Calculated properties

Cu2CoCrO4 [C2/m], +2.4% biaxial strain in the (001) plane, other dimensions held / HISS / calculated band gap 3.20 eV
tetragonal ZrTiSi [I4/mmm], -1.2% biaxial strain in the (001) plane / LDA / calculated band gap 0.00 eV
SrBi2O4 [C2/m], +1.5% biaxial strain in the (100) plane / PBE0+SOC / calculated band gap 4.28 eV
Hf4AsN2S [P-6m2], on the lattice of Hf4AuN2S / HISS / calculated band gap 0.00 eV
rhombohedral KNbO3 [R3m], +0.8% biaxial strain in the (11-20) plane / r²SCAN / calculated band gap 2.74 eV
WC-type MoP, +3.6% shear strain between [11-20] and [0001] / GW (G0W0@PBEsol) / calculated band gap 0.00 eV; vs lab value: unstrained MoP (P-6m2): band gap 0 eV (a metal, no gap)
TaO [P4/nmm], +1.2% uniaxial strain along [001] / HSE06 / calculated band gap 0.00 eV
tetragonal Si5C3Ge2 [I-4m2] / WC / calculated band gap 0.00 eV
MgV2O6 [C2/m] / LDA+U / calculated band gap 2.86 eV
cubic KPN2 [Fd-3m], on the lattice of RbPN2 / TASK / calculated band gap 4.41 eV
tetragonal Ga3AsN2 [I-4m2] / HSE06 / calculated band gap 0.00 eV
breithauptite (NiSb) [P63/mmc] / HSE06 / calculated band gap 0.00 eV
zinc-blende MgSe, +0.8% biaxial strain in the (001) plane / HSE06 / calculated band gap 3.59 eV; vs lab value: unstrained MgSe (zinc blende, F-43m): band gap 4.05 eV (300 K)
tetragonal MgZnS2 [P-4m2], +2% biaxial strain in the (001) plane / r²SCAN / calculated band gap 3.06 eV
monoclinic Zr3Ti3C4 [C2], on the lattice of Zr3Mo3C4 / r²SCAN / calculated band gap 0.00 eV
rhombohedral KAsO3 [R-3] / evGW0@r2SCAN / calculated band gap 6.19 eV
rock-salt KF, +1.6% biaxial strain in the (111) plane / PBEsol+D3(BJ) / calculated band gap 6.29 eV; vs lab value: unstrained KF (rocksalt, Fm-3m): band gap 10.9 eV (80 K, direct, Γ15(3/2)-Γ1 interband threshold, optical absorption)
orthorhombic BaSrCa2Sn2 [Pmn21] / GLLB-SC / calculated band gap 0.92 eV
Fr2MoOI5 [I4mm], -4.5% uniaxial strain along [110], other dimensions held / HSE06 (remark: not the ground state) / calculated band gap 1.56 eV
rhombohedral Ga4Al3P4As3 [R3m] / HSE06 / calculated band gap 1.94 eV
hexagonal TiNbAl [P63/mmc] / SCAN / calculated band gap 0.00 eV
orthorhombic Ga2S2BrI [Pmm2] / HSE06+D3(BJ) / calculated band gap 1.64 eV
trigonal Mo3S3Se2Te [P3m1], +1.6% uniaxial strain along [1-100] / HSE06+D3(BJ) / calculated band gap 0.00 eV
monoclinic NiPtAu2 [P2/m] / r2SCAN+rVV10 / calculated band gap 0.00 eV